LDA gives a (11-20) slab of rhombohedral Pb2STe [R-3m, no. 166] (8.9 Å thick film) (remark: doubtful: it includes the strain energy of another functional's geometry) a surface energy per unit area of 0.49 J/m2.

PBEsol+D3 gives a neutral O vacancy defect (next to 1 O, 2 Si and 1 Sn) in orthorhombic O8Si3Sn [Cmmm, no. 65] (24-atom host supercell) a theoretical largest energy gap near the Fermi level of 2.844 eV and a theoretical energy of the lowest unoccupied state relative to the highest occupied state of 2.844 eV.

HSE06 gives a (100) slab of orthorhombic Ge2Si [Pmn21, no. 31] (film thickness: 4.0 Å, termination: H) a theoretical minimum vertical band gap of 2.907 eV.

r2SCAN+rVV10 gives an ultrathin sheet of r-BN [R3m, no. 160] (number of layers: 1) a theoretical electronic band gap of 5.19 eV. In the lab, BN (R3m) shows an optical gap of 6.15 eV (film, 1 layer, 4 K, deep-UV reflectance contrast).

r2SCAN gives a Bi substitutional on vanadium (site 2 of 2) in trigonal C2SiV [P3m1, no. 156] (with 12.5% bismuth) an a of 3.139 Å, a unit-cell parameter c of 10.59 Å, a mean dopant-site bond length (CN = 4) of 2.301 Å and a ΔV_atom/V_atom of 3.787 %.

LAK gives a (110) slab of tetragonal Pb3SeTe2 [I4/mmm, no. 139] (12.7 Å thick film) an E_vac − E_CBM of 3.22 eV.

SevenNet-0 (machine-learned potential) gives Ba substituting for Sr in cubic SrTiO3 [Pm-3m] (1 in 8) a ΔE_sub of 0.34 eV.

r2SCAN+D3(BJ) predicts that an O substitutional on N (next to 3 Hf and 3 Nb) in hexagonal Hf3N8Nb4Zr [P-6m2, no. 187] (sublattice concentration 1/16) has a mean density of states in a window of roughly ±0.4 eV centred on E_F of 0.345 states/eV per atom.